Simulation summary

crystal & space group & system & functional & remark & result & lab value \\
\hline
BeZnSi$_2$P$_4$ & I$\bar{4}$ & Bi$_\text{Zn}$ center, substituted fraction x = 1/5 & r2SCAN+rVV10 & doubtful: it includes the strain energy of another functional's geometry & ΔE$_{sub}$ 3.98 eV & - \\
Ti$_2$CoIn & C2/m & (100) surface plane, d$_{slab}$ = 12.3 Å & WC & doubtful: it includes the strain energy of another functional's geometry & specific surface energy 1.93 J/m2 & - \\
PtZn$_3$ & I4/mmm & - & MACE-MPA-0 (machine-learned potential) & - & volume per atom 14.4 Å3/atom & - \\
Ir$_2$Cu$_3$Al$_3$ & P3m1 & V$_\text{Cu}^{0}$ center (next to 4 Al, 3 Cu and 4 Ir), 32 atoms per supercell & hybrid DFT (HSE06) & - & electronic density of states near the Fermi level (within about 0.4 eV) 0.286 states/eV per atom & - \\
ordered Cd$_{0.6}$Hg$_{0.4}$S$_{0.8}$Se$_{0.2}$ & I$\bar{4}$m2 & (100) surface plane, d$_{slab}$ = 6.3 Å & hybrid DFT (HSE06) & - & E$_{vac}$ − E$_{CBM}$ 4.09 eV & - \\
D019 Ti$_3$Sn & P6$_3$/mmc & - & SevenNet-l3i5 (machine-learned potential) & - & ΔE$_f$ -0.35 eV/atom & - \\
Ba$_2$Ca$_2$SbBiS & I4mm & - & hybrid DFT (HSE06) & - & computed E$_g$ (direct) 1.063 eV & - \\
baddeleyite-type titanium dioxide & P2$_1$/c & Lu$_\text{Ti}$ center, substituted fraction x = 1/8 & DFT (PBEsol) & - & a-axis length 4.863 Å; length of lattice vector b 4.917 Å; lattice constant c 5.066 Å; mean dopant-site bond length (CN = 7) 2.177 Å; volumetric strain based on volume per atom 4.193 % & - \\
silicon monotelluride & C2 & two-dimensional structure, 3 monolayers & r2SCAN+D3(BJ) & - & E$_{vac}$ − E$_{CBM}$ 3.68 eV & - \\
Au & Fm-3m & - & EAM (force field) & - & volume per atom 17.9 Å3/atom & volume 16.96 Å³/atom (diffraction) \\
Zr$_2$Ni$_4$ZnAl & P$\bar{3}$m1 & - & SevenNet-0 (machine-learned potential) & - & ΔE$_f$ -0.53 eV/atom & - \\
potassium tetrachloroferrate(III) & P2$_1$/c & (001) surface plane, d$_{slab}$ = 4.9 Å & HSEsol & - & net spin moment 0.83 μB per atom & - \\
Ba$_2$Zr$_6$O$_{13}$ & C2/m & V$_\text{O}^{0}$ center (site 1 of 7), 42 atoms per supercell & hybrid DFT (HSE06) & - & electronic density of states near the Fermi level (within about 0.4 eV) 0.083 states/eV per atom & - \\
NbFeNi2 & I4/mmm & - & DFT (PBEsol) & - & volume per atom 12.0 Å3/atom & - \\
MnCoPtGa & F$\bar{4}$3m & (110) surface plane, d$_{slab}$ = 6.3 Å & hybrid DFT (HSE06) & - & net spin moment 1.53 μB per atom & - \\
TaSnSSe$_3$ & - & Bi$_\text{Se}$ center (next to 1 Sn and 2 Ta) in a sheet, Bi doping level: 16.7% & DFT (PBEsol) & - & electronic density of states near the Fermi level (within about 0.4 eV) 0.300 states/eV per atom & - \\
Sn$_2$HgS$_3$ & I4/mmm & - & DFT (PBEsol) & - & volume per atom 22.4 Å3/atom & - \\
Mg2RuH6 & Fm-3m & (111) surface, 11.4 Å film & vdW-DF-C09 & doubtful: it includes the strain energy of another functional's geometry & specific surface energy 0.76 J/m2 & - \\
NaMn$_3$O$_6$ & C2/m & - & DFT (PBEsol) & - & θ$_D$^el 395.2 K & - \\
Ag3Cu2Al3 & P3m1 & neutral Cu vacancy (next to 3 Ag and 9 Cu), 32-atom cell & DFT (r2SCAN) & - & mean outward relaxation of the nearest neighbours around the defect -0.030 Å; maximum host-atom displacement 0.074 Å & - \\
sanmartinite (zinc tungstate) & - & Fe$_\text{W}$ center, substituted fraction x = 1/4 & DFT (r2SCAN) & - & cell spin magnetic moment 2 μB; largest single-site spin moment (m$_{max}$) 1.959 μB & - \\
GdPd$_2$Si & Pnma & (001) surface plane, d$_{slab}$ = 8.3 Å & DFT (PBEsol) & - & electron work function 3.57 eV & - \\
lanthanum vanadate & P2$_1$/c & Cd$_\text{V}$ center, substituted fraction x = 1/4 & r2SCAN+D3(BJ)-ATM & - & ΔE$_{sub}$ 11.43 eV & - \\
Ag2AlTe4Zn & C2, no. 5 & - & DFT (r2SCAN) & - & a-axis length 8.928 Å; length of lattice vector b 12.15 Å; lattice constant c 6.313 Å; density ρ 5.613 g/cc; average nearest-neighbour interatomic distance 2.668 Å; average nearest-neighbor distance around Zn (CN = 4) 2.642 Å & - \\
MgAu$_3$Cu & C2/c & Sn$_\text{Mg}$ center, substituted fraction x = 1/6 & DFT (r2SCAN) & - & electronic density of states near the Fermi level (within about 0.4 eV) 0.273 states/eV per atom & - \\
La$_2$Pt$_8$P & Cm & Pt$_\text{La}^{0}$ center, 33-atom host supercell, chemical potentials taken from the elemental phases & hybrid DFT (HSE06) & doubtful: it includes the strain energy of another functional's geometry & defect formation energy 5.88 eV & - \\
CsPSSe$_2$ & Immm & (110) surface plane, d$_{slab}$ = 5.7 Å & hybrid DFT (HSE06) & - & average nearest-neighbour interatomic distance 2.445 Å; distance between the top and bottom atomic planes of the slab 2.845 Å; smallest interatomic separation 2.130 Å & - \\
epsilon-indium monoselenide & - & P$_\text{Se}$ center (site 1 of 2), substituted fraction x = 1/16 & rev-vdW-DF2 & doubtful & ΔE$_{sub}$ 1.49 eV & - \\
Zr$_8$N$_2$O & C2/m & (010) surface plane, d$_{slab}$ = 7.6 Å & DFT (r2SCAN) & - & electron work function 2.97 eV & - \\
Ba$_2$Pt$_2$In & C2/c & (010) surface plane, d$_{slab}$ = 6.2 Å & DFT (r2SCAN) & - & electron work function 2.43 eV & - \\
Pd5GaP & P4/mmm & Zn substituting for Ga, 1 in 4 & DFT (r2SCAN) & - & electronic density of states near the Fermi level (within about 0.4 eV) 0.202 states/eV per atom & - \\
V$_4$W & R$\bar{3}$m & (0001) surface plane, d$_{slab}$ = 13.0 Å & optB86b-vdW & doubtful: it includes the strain energy of another functional's geometry & specific surface energy 3.16 J/m2 & - \\